Calculated properties

[PET-OMat-S (machine-learned potential)] Ga2TeSe [R-3m], +1% biaxial strain in the (11-20) plane: average volume per atom = 24.0 A^3/atom
[DFT-LDA] hexagonal gallium monophosphide: average volume per atom = 19.7 A^3/atom [experimental value: GaP (F-43m): volume = 20.24 Å³/atom (diffraction)]
[GGA-PBEsol] SrSi6N8 [Imm2], -1.5% uniaxial strain along [001]: average volume per atom = 11.7 A^3/atom [experimental value: unstrained SrSi6N8 (Imm2): volume = 11.64 Å³/atom (diffraction)]
[DFT-LDA] HfSnSe4 [P2/m], at 4 GPa: average volume per atom = 22.7 A^3/atom
[revPBE] TaNbTe8 [P422]: average volume per atom = 31.1 A^3/atom
[SCAN] BiTiO3 [Pm-3m]: average volume per atom = 12.2 A^3/atom
[GGA-PBEsol] Li2CdSnSe4 [I-42m]: average volume per atom = 25.6 A^3/atom [experimental value: Li2CdSnSe4 (Pna21): volume = 25.80 Å³/atom (293 K, diffraction)]
[GGA-PBEsol] Pb6Cd2S3Se5 [Pm]: average volume per atom = 25.8 A^3/atom
[GGA-PBEsol] Pb2Si4C3Ge3 [P3m1]: average volume per atom = 18.3 A^3/atom
[PET-OMAD-S (machine-learned potential)] Ge7Si5 [P3m1], +1.5% biaxial strain in the (10-10) plane: average volume per atom = 21.9 A^3/atom
[GGA-PBEsol] chalcopyrite zinc silicon diarsenide, -3% biaxial strain in the (001) plane: average volume per atom = 20.7 A^3/atom
[PET-MAD-S 1.6 (machine-learned potential)] Ga2Al2SiO8 [C2/m]: average volume per atom = 9.9 A^3/atom
[EAM (force field)] CoPtNi2 [Pmmm]: average volume per atom = 11.6 A^3/atom
[PBE+U] Cu2NiF4 [Imma]: average volume per atom = 12.8 A^3/atom
[SevenNet-0 (machine-learned potential)] Tl3SbS3 [R3m]: average volume per atom = 30.1 A^3/atom
[PET-MAD-S 1.6 (machine-learned potential)] Ga2CO [P3m1], at 10 GPa: average volume per atom = 11.6 A^3/atom
[SevenNet-0+D3(BJ) (machine-learned potential)] LaYAl2O6 [I-42m], +1.6% uniaxial strain along [100]: average volume per atom = 10.6 A^3/atom
[GGA-PBE] VW4Si10 [I4/mmm], at 2 GPa: average volume per atom = 13.4 A^3/atom
[GGA-PBEsol] Sn4Ge3Si5 [Cm], at 6 GPa: average volume per atom = 24.5 A^3/atom
[GGA-PBEsol] InGaN2 [P3m1], +1.5% biaxial strain in the (10-10) plane: average volume per atom = 13.8 A^3/atom
[PET-OMAD-S (machine-learned potential)] HfZrCN [Cm], +0.8% uniaxial strain along [100]: average volume per atom = 12.1 A^3/atom
[MACE-MPA-0 (machine-learned potential)] Fe5CuSe6 [R-3]: average volume per atom = 16.2 A^3/atom
[GFN1-xTB (tight binding)] indium monophosphide [R-3m]: average volume per atom = 27.7 A^3/atom [experimental value: InP (F-43m): volume = 25.41 Å³/atom (diffraction)]
[GGA-PBEsol] Hf3ZrN4 [P2/m]: average volume per atom = 11.4 A^3/atom
[GGA-PBEsol] Li2VSe2 [Fmm2], +1% biaxial strain in the (001) plane: average volume per atom = 20.4 A^3/atom
[GFN1-xTB (tight binding)] SiGe [R-3m]: average volume per atom = 23.2 A^3/atom
[GGA-PBE] Ca3Al2N4 [C2/c], +1% uniaxial strain along [001]: average volume per atom = 13.6 A^3/atom [experimental value: unstrained Ca3Al2N4 (C2/c): volume = 13.42 Å³/atom (293 K, diffraction)]
[PET-OMat-S (machine-learned potential)] Nb3WO8 [Immm], at 20 GPa: average volume per atom = 11.4 A^3/atom
[r²SCAN] BaAgBi [P63/mmc]: average volume per atom = 33.4 A^3/atom [experimental value: volume = 32.39 Å³/atom (diffraction)]
[Stillinger-Weber (force field)] Hg4S3Se [Pm]: average volume per atom = 25.8 A^3/atom
[AM05] carborundum [R-3m]: average volume per atom = 11.1 A^3/atom [experimental value: SiC (R3m): volume = 10.33 Å³/atom (diffraction)]
[MACE-MPA-0 (machine-learned potential)] Li2TaNbS6 [R3]: average volume per atom = 19.6 A^3/atom